Simulation summary

When Ti2MoZn (space group Fm-3m) is calculated with PET-OMat-S (machine-learned potential), the formation energy is -0.2 eV atom⁻¹. In the lab, Ni0.5Pt0.5 (alloy, Fm-3m) shows an ordered moment of 0.28 μB (for Ni, magnetic diffuse neutron scattering). We ran r²SCAN on PtNi (space group R-3m) and found that its density of states N(E) averaged over approximately EF ± 0.2 eV is 0.617 states/eV per atom, its average electron speed at the Fermi level is 5.520 10⁵ m/s, its spin polarization near the Fermi level is -41.65 % and its maximum atom-resolved spin moment is 0.991 μ_B.